Calculated properties

PBEsol predicts that an indium-on-tin substitution (site 1 of 2) in Ag3 Cu3 Sn2 (space group Pmm2) (doped with 12.5% indium) has an a-axis length of 4.476 Å, a cell length b of 5.785 Å, a unit cell dimension c of 4.975 Å, a mean dopant–neighbour distance over the 12 closest atoms of 2.876 Å and a relative change in volume per atom of -0.214 %.
PBEsol gives a platinum-on-gold substitution in Au1 Pd1 (space group R-3m) (biaxially strained by -0.5% in the (0001) plane ({111} in cubic notation), substituted fraction 1/16) an a-axis length of 2.818 Å, a unit cell dimension c of 13.68 Å, a mean dopant–neighbour distance over the 12 closest atoms of 2.795 Å and a relative change in volume per atom of -0.152 %.
Experimentally, MgGeN2 (Pna21) has a = 5.502, b = 6.625, c = 5.184 Å (293 K, powder XRD, on the paper's own axes). PBEsol predicts that orthorhombic MgGeN2 (space group Pna21) has an a-axis length of 5.502 Å, a cell length b of 6.625 Å and a unit cell dimension c of 5.177 Å.
PBEsol predicts that LaNi2SiGe (space group I4mm) has an a-axis length of 4.111 Å, a unit cell dimension c of 9.685 Å, a mass density of 7.244 g cm⁻³, an avg. NN distance r_NN of 2.489 Å and a minimum nearest-neighbour distance of 2.309 Å.
PBEsol predicts that C2 Nb1 Ti1 (space group P4/mmm) has an a-axis length of 3.100 Å, a unit cell dimension c of 4.369 Å, a mass density of 6.518 g cm⁻³, an avg. NN distance r_NN of 2.184 Å and an average distance from C to its 6 nearest neighbors of 2.190 Å.
PBE predicts that Hf4Ni7Ge6 (space group Im-3m) has an a-axis length of 7.913 Å, a mass density of 10.46 g cm⁻³, an avg. NN distance r_NN of 2.542 Å and an average distance from Hf to its 12 nearest neighbors of 2.821 Å.
PBEsol gives an aluminum-on-vanadium substitution in a sheet of Se2 V1 (biaxial ε_∥ = +1.6%, doping level 1 in 12) (remark: not the ground state) an a-axis length of 3.313 Å, a vertical distance between the top and bottom atoms of 3.180 Å, a mean dopant–neighbour distance over the 6 closest atoms of 2.487 Å and a per-atom area change ΔA/A_0 of 0.000 %.
PBE gives Ge substituting for Si (4-fold site) in LaPt2Si2 (space group P4/nmm) (25% Ge) an a-axis length of 4.353 Å, a unit cell dimension c of 9.922 Å, a mean dopant–neighbour distance over the 4 closest atoms of 2.514 Å and a relative change in volume per atom of 1.744 %.
Experimentally, SiO2 (P3121) has a = 4.9, c = 5.4 Å (quartz, single crystal) and a density of 2.65 g/cm³ (α-quartz (low quartz)). PBEsol predicts that low quartz (SiO2) has an a-axis length of 4.958 Å, a unit cell dimension c of 5.452 Å, a mass density of 2.579 g cm⁻³, an avg. NN distance r_NN of 1.621 Å and an average distance from Si to its 4 nearest neighbors of 1.623 Å.
PBE gives a tin-on-gallium substitution in Al3 Ga1 O6 (space group R3) (1 of 4 replaced) an a-axis length of 4.927 Å, a unit cell dimension c of 13.30 Å, a mean dopant–neighbour distance over the 6 closest atoms of 2.205 Å and a relative change in volume per atom of 2.732 %.
PBEsol gives C3 N1 Ti4 (space group Pm-3m) an a-axis length of 4.269 Å.
PBEsol predicts that TaMoN2 (space group P-3m1) has an a-axis length of 2.865 Å and a unit cell dimension c of 5.736 Å.